zircon-type EuVO4
functional: PBEsol
largest spin moment on one atom: 5.986 μB

Ga3N2As (space group P3m1, #156)
functional: WC
density of states within about 0.2 eV of the Fermi level: 0.115 states/eV per atom

hexagonal La2O3 (space group P-3m1, #164)
functional: HSE06@PBE
calculated band gap: 5.74 eV
experiment: band gap 6.0 eV (approximate)

Mg6MnO8 (space group Fm-3m)
functional: PBE
remark: doubtful
net magnetic moment: 0.20 μB per atom

BC2N (space group P2221), -0.8% biaxial strain in the (010) plane
functional: PBEsol
lattice constant a: 3.553 Å
lattice constant b: 3.642 Å
lattice constant c: 3.559 Å
density: 3.522 g/cm³
mean distance to the nearest neighbour: 1.540 Å
shortest distance from N to its first shell of neighbours: 1.541 Å

monoclinic In2Ge2O7, uniaxial strain ∥ [001]: -2.4%
functional: PBEsol
longest distance from In to its first shell of neighbours: 2.209 Å
mean transverse strain: 0.857 %

orthorhombic Ba2In2O5, uniaxial strain ∥ [100]: -2.25%
functional: PBEsol
volume: 16.8 Å³ per atom
experiment: unstrained Ba2In2O5 (Ima2): volume 16.97 Å³/atom (diffraction)

Sc4YInN6 (space group Pm, #6)
functional: LDA
calculated smallest direct gap: 0.409 eV

Mo3ReS8 (space group P-6m2, #187), uniaxial strain ∥ [11-20]: +2%
functional: PBE+D3(BJ)
density of states within about 0.4 eV of the Fermi level: 0.263 states/eV per atom
energy relative to the unstrained cell: 3.445 meV/atom
uniaxial stress, positive in tension: 3.062 GPa

TiWZn6 (space group P4/mmm, #123)
functional: PW91
density of states within about 0.2 eV of the Fermi level: 0.348 states/eV per atom

BaAl4 (space group I4/mmm), +4.5% biaxial strain in the (001) plane, other dimensions held
functional: PET-MAD-S 1.6 (machine-learned potential)
energy relative to the unstrained cell: 32.24 meV/atom
mean in-plane stress, positive in tension: 4.431 GPa

ordered Ge0.25Sn0.75S1.25Se0.75 (space group Pm, #6), (001) in-plane biaxial strain of +1.6%, no out-of-plane cell relaxation
functional: PBE+D3(BJ)
remark: doubtful: the k-points may have missed a band edge, or a crossing of bands
hole mass (harmonic mean over directions): 0.723 m_e

TaMoN2 (space group P-6m2, #187)
functional: r2SCAN+rVV10
density of states within about 0.2 eV of the Fermi level: 0.392 states/eV per atom

GeSc2Se2Te2, atomically thin sheet
functional: PBE
remark: doubtful: it includes the strain energy of another functional's geometry
formation energy: -1.00 eV per atom

ordered AuCl0.5Br0.5 (space group I4_1md, #109), biaxially strained by -1.2% in the (001) plane
functional: PBE0@PBE
calculated smallest direct gap: 3.685 eV

CaHg2Bi2 (space group P-3m1)
functional: PET-OMAD-S (machine-learned potential)
elastic constant C11: 64.76 GPa
elastic constant C12: 43.53 GPa
elastic constant C13: 28.98 GPa
elastic constant C33: 45.17 GPa
elastic constant C44: 0.60 GPa

CuAu-I ordered InGaAs2 (space group P-4m2), +0.75% biaxial strain in the (001) plane
functional: PBEsol
volume: 25.6 Å³ per atom

AgCu5Sn2 (space group Pm, #6), uniaxial strain ∥ [001]: +0.8%
functional: LDA
density of states within about 0.2 eV of the Fermi level: 0.259 states/eV per atom
energy relative to the unstrained cell: 0.193 meV/atom
uniaxial stress, positive in tension: 0.579 GPa

Ta2VCN2 (space group P3m1, #156)
functional: SevenNet-l3i5 (machine-learned potential)
bulk modulus: 309 GPa

GaSe, sheet
functional: PBE+D3(BJ)
calculated band gap: 2.05 eV

antiperovskite Ti3AlC
functional: PBEsol
volume: 14.2 Å³ per atom

ordered InGa0.5Al0.5O3 (space group P-6m2, #187)
functional: mBJ
mean electron effective mass: 0.35 electron masses

ordered PbS0.25Se0.5Te0.25 (space group Pm, #6)
functional: PET-OMat-S (machine-learned potential)
remark: doubtful: it relaxed to a cell whose proportions differ from the given one's by over 8%; without LO-TO splitting
highest zone-center phonon frequency: 181 cm⁻¹

In2GaAl3S9, atomically thin sheet, constrained to the In2GaSb3S9 lattice
functional: HSEsol
calculated band gap: 2.89 eV

ordered Hg0.5Cd0.5S0.5Te0.5 (space group P-4m2, #115)
functional: Stillinger-Weber (force field)
lowest optical phonon at the zone centre (negative if imaginary): 45.07 cm⁻¹

CdGeN2 (space group P3m1, #156)
functional: RPBE
bulk modulus: 97 GPa

ordered Sn0.125Si0.375Ge0.5 (space group Amm2, #38), biaxially strained by -2% in the (010) plane
functional: GFN1-xTB (tight binding)
volume: 23.6 Å³ per atom

Os2FeSn (space group Fm-3m, #225)
functional: r²SCAN
remark: doubtful: it includes the strain energy of another functional's geometry
formation energy: 0.30 eV per atom

YLuF6 (space group P2/m, #10)
functional: PBEsol
formation energy: -4.05 eV per atom

Fe3Co3Si2 (space group R3m, #160)
functional: PET-OMat-S (machine-learned potential)
volume: 11.1 Å³ per atom

Fe3Co2Pt (space group P4/mmm, #123)
functional: MACE-MPA-0 (machine-learned potential)
shear modulus (Hill average): 61.01 GPa
Young's modulus (Hill average): 165.5 GPa
elastic constant C11: 274.8 GPa
elastic constant C12: 102.9 GPa
elastic constant C13: 199.1 GPa
elastic constant C33: 238.8 GPa

RuCu2Al6 (space group I4/mmm), +1.5% biaxial strain in the (001) plane
functional: PBEsol
lattice constant a: 4.120 Å
lattice constant c: 17.30 Å
density: 4.412 g/cm³
mean distance to the nearest neighbour: 2.503 Å
shortest distance from Ru to its first shell of neighbours: 2.515 Å
longest distance from Ru to its first shell of neighbours: 2.515 Å